First-principles data

According to PBE, beta-cristobalite silicon(IV) oxide (space group #227) (under uniaxial strain of +2.4% in the [001] direction, other dimensions fixed) (remark: doubtful) has a hole mass (harmonic mean over directions) of 1.421 m_e.

At the GFN1-xTB (tight binding) level, ordered Ge$_{0.25}$Si$_{0.75}$ (space group #160) (ε$_{biax}$ = -3% in the (0001) plane) (remark: doubtful: the gap is so narrow that the bands may be crossed or inverted) shows a theoretical smallest direct gap of 0.813 eV.

At the PBEsol level, Li4PCl (space group R-3m) (-4.5% biaxial strain in the (0001) plane, other dimensions held) shows an energy relative to the unstrained cell of 21.71 meV/atom and a mean in-plane stress, positive in tension of -4.506 GPa.

According to LDA, ordered Zr$_{0.75}$Ti$_{0.25}$O$_2$ (space group #38) (remark: doubtful) has a hole mass (harmonic mean over directions) of 1.641 m_e.

According to WC, Pb7S6Se (space group R3m) (remark: doubtful: it includes the strain energy of another functional's geometry) has a formation energy of -0.32 eV/atom.

According to PBE, Zn$_3$Mn (space group #187) (remark: not the ground state) has a net magnetic moment of 0.59 μB/atom.

At the PBEsol level, AgMo (space group #51) shows a lowest optical phonon at the zone centre (negative if imaginary) of -107.3 cm⁻¹.

At the PET-OMat-S (machine-learned potential) level, TiO2(B) (space group C2/m) (at 2 GPa) shows a lowest optical phonon at the zone centre (negative if imaginary) of 117.7 cm⁻¹.

According to LDA, ordered Ta$_{0.5}$Nb$_{0.5}$Co$_3$ (space group #187) has a volume of 11.3 Å³/atom.

At the PBEsol level, ZrSc$_2$SrO$_6$ (space group #123) shows a mean electron effective mass of 0.77 m_e.

According to MACE-MPA-0 (machine-learned potential), FeAl$_3$ (space group #221) has a volume of 14.0 Å³/atom.

Experiment gives EuMg2Bi2 (P-3m1) a band gap of 0.3 eV (powder, thermal gap from Arrhenius fit of intrinsic resistivity). At the LDA level, EuMg2Bi2 (space group P-3m1) shows a theoretical band gap of 0.00 eV.

At the vdW-DF-cx level, dinickel germanide (space group #194) (under an applied pressure of 10 GPa) (remark: doubtful: the average over energy may be far from the value at the Fermi level itself, and can even change the other way) shows a density of states within about 0.2 eV of the Fermi level of 0.593 states/eV per atom.

At the SevenNet-0 (machine-learned potential) level, Al$_3$PdNiNd (space group #194) (ε$_{biax}$ = -1% in the (0001) plane) shows a volume of 17.3 Å³/atom.

According to revPBE, NbTaTiN$_3$ (space group #15) (remark: doubtful: it includes the strain energy of another functional's geometry) has an energy relative to the Imm2 order of -7.238 meV/atom.

According to PBE+D3, Rb6BiAs (space group P4/mmm) (remark: doubtful: so small a gap may close between the k-points) has a theoretical band gap of 0.06 eV.

At the SevenNet-l3i5 (machine-learned potential) level, EuGeN$_2$ (space group #156) (remark: doubtful: it relaxed to a cell whose proportions differ from the given one's by over 8%; without LO-TO splitting) shows a highest zone-center phonon frequency of 713 cm-1.

According to PBE, TaWS2Se2 (space group P-6m2) (+0.8% uniaxial strain along [11-20]) has a theoretical band gap of 0.00 eV.

At the PBE level, WSeTe (space group P-6m2) shows a theoretical smallest direct gap of 0.623 eV.

At the MACE-MPA-0 (machine-learned potential) level, Al$_2$W$_3$Ti$_3$C$_4$ (space group #156) (remark: without LO-TO splitting) shows a highest zone-center phonon frequency of 699 cm-1.

At the PBE level, SnInAg$_6$ (space group #123) (ε$_{biax}$ = -1.5% in the (001) plane) shows a volume of 19.1 Å³/atom.

At the PBE level, ordered Ge$_{0.4}$Si$_{0.6}$ (space group #160) (ε$_{biax}$ = +1.2% in the (0001) plane) shows a strain normal to the (0001) plane of -0.427 %.

According to PBE, PdPtSi (space group P-62m) has a lowest optical phonon at the zone centre (negative if imaginary) of 49.77 cm⁻¹.

According to PBEsol, SnNi (space group #221) (lattice parameters set to NiAl values) has a mean distance to the nearest neighbour of 2.480 Å and a mean distance from the Sn site to its 8 nearest neighbours of 2.480 Å.

At the PBE level, CrWN (space group #129) (under uniaxial strain of +2% in the [110] direction, other dimensions fixed) shows a mean distance to the nearest neighbour of 2.062 Å, a shortest distance from Cr to its first shell of neighbours of 2.024 Å and a longest distance from Cr to its first shell of neighbours of 2.024 Å.

At the MACE-MPA-0 (machine-learned potential) level, CuAg$_3$I$_4$ (space group #215) shows a volume of 34.3 Å³/atom.

At the PBEsol level, SnKI$_2$Br (space group #38) (under an applied pressure of 1.5 GPa) (remark: doubtful: the gap is so narrow that the bands may be crossed or inverted) shows a theoretical smallest direct gap of 0.029 eV.

According to PBE, ZnNiNb$_6$ (space group #200) has a volume of 16.8 Å³/atom.

At the r2SCAN level, CoSn (space group Pm-3m) shows a bulk modulus of 134 GPa.

Experimentally, AlP (F-43m) at ambient pressure has a static permittivity of 9.8 (compilation). According to PBEsol, wurtzite aluminum monophosphide (space group #186) (under an applied pressure of 1 GPa) has a static dielectric constant of 10.6.

At the PBE level, Cr3Si-type Ta$_3$Si (+3% [110] uniaxial strain) shows a volume of 17.0 Å³/atom.

According to HSE06@PBE, Al$_4$In$_2$P$_3$As$_3$ (space group #8) has a theoretical smallest direct gap of 2.321 eV.